Crystal & Symmetry & Case & Method & Remark & Maximum zone-center phonon frequency (no LO-TO splitting) [1/cm] & experimental value \\
\hline
ScCo & Pm-3m & - & hybrid DFT (HSE06) & without LO-TO splitting & 230 & - \\
Sb4S5 & P21, No. 4 & - & rVV10 & without LO-TO splitting & 322 & - \\
YVO4 & I41/amd, No. 141 & +0.5% uniaxial strain along [001] & DFT (r2SCAN) & without LO-TO splitting & 913 & unstrained YVO4 (I41/amd): highest zone-centre phonon = 891.1 cm⁻¹ (Raman) \\
Ta2V3 & Fmmm & - & MACE-MPA-0 (machine-learned potential) & without LO-TO splitting & 265 & - \\
Ta2NbWRu2 & Cmmm, No. 65 & -1.5% uniaxial strain along [001] & DFT (PBEsol) & without LO-TO splitting & 242 & - \\
SiPtO4 & I41md, No. 109 & - & DFT (r2SCAN) & without LO-TO splitting & 913 & - \\
AgInC4N4 & P-43m, No. 215 & - & vdW-DF3-opt2 & without LO-TO splitting & 2245 & - \\
NiCoS2 & R-3m & - & hybrid DFT (HSE06) & without LO-TO splitting & 462 & - \\
ZrSnO4 & I-4m2, No. 119 & +2.4% biaxial strain in the (001) plane & DFT (r2SCAN) & without LO-TO splitting & 651 & - \\
ordered In0.25Al0.75P & Pmm2, No. 25 & - & DFT (PBEsol) & without LO-TO splitting & 437 & - \\
Hf2SnS3Se3 & P3m1, No. 156 & -3% biaxial strain in the (0001) plane & r2SCAN+D3(BJ) & without LO-TO splitting & 372 & - \\
SrCuGa3 & I4mm, No. 107 & - & DFT (PBEsol) & without LO-TO splitting & 206 & - \\
CaScGe2 & Amm2, No. 38 & - & DFT (PBEsol) & without LO-TO splitting & 253 & - \\
ZnAl2Se4 & I-42m, No. 121 & +2% biaxial strain in the (110) plane, other dimensions held & hybrid DFT (HSE06) & without LO-TO splitting & 404 & - \\
chalcopyrite CuInTe2 & - & - & DFT (LDA) & without LO-TO splitting & 198 & - \\
PtAg3 & Pm-3m & at 4 GPa & EAM (force field) & without LO-TO splitting & 203 & - \\
Na6OSe2 & P-3m1, No. 164 & - & r2SCAN+D4 & without LO-TO splitting & 404 & - \\
stannite Cu2CdGeS4 & - & - & DFT (r2SCAN) & without LO-TO splitting & 374 & Cu2CdGeS4 (Pmn21): highest zone-centre phonon = 388 cm⁻¹ (powder, 295 K, micro-Raman) \\
HfSeTe & P3m1, No. 156 & at 1.5 GPa & optB88-vdW & without LO-TO splitting & 195 & - \\
CsGeAs & P3m1, No. 156 & - & DFT (PBEsol) & without LO-TO splitting & 237 & - \\
BeZn2CdSe4 & P-42m, No. 111 & on the lattice of BeZn2CdS4 & DFT (r2SCAN) & without LO-TO splitting & 566 & - \\
Fe4HfSi3 & P4/mmm, No. 123 & -2% biaxial strain in the (001) plane & DFT (PBEsol) & without LO-TO splitting & 438 & - \\
ZnGaAlS2O2 & C2, No. 5 & -2% biaxial strain in the (001) plane & DFT (r2SCAN) & without LO-TO splitting & 728 & - \\
In3GaPSb3 & Pm, No. 6 & +1.5% shear strain between [001] and [010] & SOGGA & without LO-TO splitting & 289 & - \\